Simulation summary

[TM] CsLi3Ta3NbS12 (R-3) (remark: doubtful: it includes the strain energy of another functional's geometry): ΔHf = -1.0 eV per atom
[GGA-PBEsol] rhombohedral Pb2Sn2SeTe3 (R-3m): c44 = 48.08 GPa, Poisson's ratio (Hill) = 0.244, longitudinal acoustic velocity (polycrystalline average) = 3.402 km/s, transverse wave speed cT in a polycrystalline solid = 1.979 km/s, elastic Debye temperature θD = 208.2 K
[RPA@r²SCAN] HfNiPdSn (F-43m): formation energy referenced to the Fm-3m phases of HfPd2Sn and HfNi2Sn = 32.57 meV per atom
[SevenNet-l3i5+D3(BJ) (machine-learned potential)] (100) orthorhombic ordered Cd0.2Hg0.8Te surface (Imm2), t_film = 9.2 Å: E_surf = 0.3 J/m^2
[PET-OMat-S (machine-learned potential)] Ta2AlC MAX phase: V/N = 15 Å^3/atom
[HISS] (010) monoclinic CaO2 surface (C2/c), t_film = 5.3 Å: ionization potential (IP) = 4.4 eV
[GGA-PBEsol] hexagonal SrAu6Ga4 (P-6m2), neutral Au vacancy (V_Au) (4-fold site), supercell size: 33 atoms, reference: pure elements: E_form = 0.9 eV
[r²SCAN] (001) orthorhombic Rh2Sn surface (Pnma), t_film = 4.0 Å: nearest-neighbor distance averaged over all atoms = 2.643 angstrom, extent of the slab's atomic coordinates along the surface normal = 2.817 angstrom, min. internuclear distance = 2.578 angstrom
[rev-vdW-DF2] monoclinic HfCrS2Te2 (P2/m), two-dimensional crystal, 1 layer thick: E_vac − EF = 5.4 eV
[GGA-PBEsol] IrCoCuAl, (110) surface slab, ~8 Å thick, outermost Al replaced by Ru: electronic density of states near the Fermi level (within about 0.2 eV) = 1.159 states/eV per atom, spin polarisation near the Fermi level = -20.62 %, largest on-site spin moment = 1.473 μB
[HISS] La2Al2Se, (11-20) surface slab, slab thickness of about 9 Å, indexed in the ordered cell, La atoms nearest the surface replaced with Lu: E_vac − EF = 4.0 eV
[GGA-PBEsol] cubic V15Ru (Pm-3m), neutral interstitial B atom (B_i), 32-atom host supercell, Ru-rich regime: E_form = 0.6 eV
[rev-vdW-DF2] orthorhombic TaRhSi (Pnma) (remark: doubtful: the average over energy may be far from the value at the Fermi level itself, and can even change the other way): electronic density of states near the Fermi level (within about 0.4 eV) = 0.337 states/eV per atom
[r²SCAN] triclinic Pb6SSeTe4 (P1), In replacing Pb (In_Pb) (next to 2 S and 4 Te), 1-in-18 replacement: lattice constant a = 4.507 angstrom, cell parameter along the b axis = 9.152 angstrom, c-axis lattice parameter = 10.03 angstrom, doped-site bond distance d_avg, averaged over the 6 nearest neighbours = 3.146 angstrom, volume change per atom = -0.744 %
[r²SCAN+D3(BJ)] HfTaTi2Se8 (C2/m), sheet, 1 layer: nearest-neighbor distance averaged over all atoms = 2.578 angstrom, vertical distance between the top and bottom atoms = 3.153 angstrom, lattice constant a = 7.187 angstrom, cell parameter along the b axis = 12.40 angstrom
[GGA-PBEsol] (001) orthorhombic BaZnSe2 surface (Pnma), t_film = 22.8 Å: E_surf = 0.5 J/m^2
[HSE] rhombohedral ordered Ge0.75Si0.25 (R3m): computed largest gap near EF = 1.040 eV, computed highest occupied to lowest unoccupied eigenvalue gap = 1.040 eV
[r²SCAN+rVV10] cubic TiTaFeCo (F-43m), neutral Ta antisite on the Fe site (Ta_Fe), supercell size: 32 atoms, reference: pure elements (remark: doubtful: it includes the strain energy of another functional's geometry): E_form = 1.2 eV
[r²SCAN] (11-20) rhombohedral BaNiCu2 surface (R-3m), t_film = 8.3 Å: E_vac − EF = 2.9 eV
[rVV10] cubic Ti2Ni (Fd-3m), vanadium replacing Ti (6-fold site), 1-in-16 replacement: electronic density of states near the Fermi level (within about 0.4 eV) = 1.523 states/eV per atom
[BEEF-vdW] hexagonal In7Sn3 (P63mc): electronic density of states near the Fermi level (within about 0.4 eV) = 0.520 states/eV per atom
[r²SCAN+D3(BJ)] tetragonal TaPt (P4/nmm): electronic density of states near the Fermi level (within about 0.2 eV) = 0.427 states/eV per atom, mean carrier speed at the Fermi energy = 5.638 10⁵ m/s
[r²SCAN] (010) orthorhombic Al2MnWO8 surface (Cmmm), t_film = 9.7 Å: ionization potential (IP) = 7.2 eV
[r²SCAN+D4+SOC] (100) tetragonal BaCuSF surface (P4/nmm), t_film = 16.1 Å (remark: doubtful: it includes the strain energy of another functional's geometry): E_surf = 0.6 J/m^2
[r²SCAN+SOC] trigonal Ba2Rh (P-3m1), neutral interstitial H atom (H_i), 36-atom host supercell, Rh-rich regime (remark: doubtful: it includes the strain energy of another functional's geometry): E_form = -0.8 eV
[r²SCAN] Mg2FeGa3 (P63/mmc), (10-10) surface, 4.5 Å film: electronic density of states near the Fermi level (within about 0.2 eV) = 0.373 states/eV per atom, largest on-site spin moment = 2.792 μB
[HSE] In7NP6 (Imm2): computed largest gap near EF = 0.467 eV, computed highest occupied to lowest unoccupied eigenvalue gap = 0.467 eV
[r²SCAN+D3(BJ)] trigonal In5Ga3Te2Se6 (P3m1), neutral Ga antisite on the In site (Ga_In) (site 5 of 5), simulation box of 48 atoms: average outward displacement of the defect's nearest neighbors = -0.155 angstrom, maximum change in position of a host atom = 0.172 angstrom
[HSE03] (100) tetragonal LuCuAs2 surface (P4/nmm), t_film = 9.5 Å: computed energy band gap = 0.0 eV
[HSE] (110) tetragonal CaSiN2 surface (I-42d), t_film = 5.5 Å: E_surf = 1.5 J/m^2
[HSE06+D3(BJ)] hexagonal TaTe2 (P-6m2): computed energy band gap = 0.0 eV [lab value: TaTe2 (C2/m): band gap = 0 eV (metallic, no gap)]
[GGA-PBEsol] rhombohedral NaLi2MoO3F3 (R3): εs = 8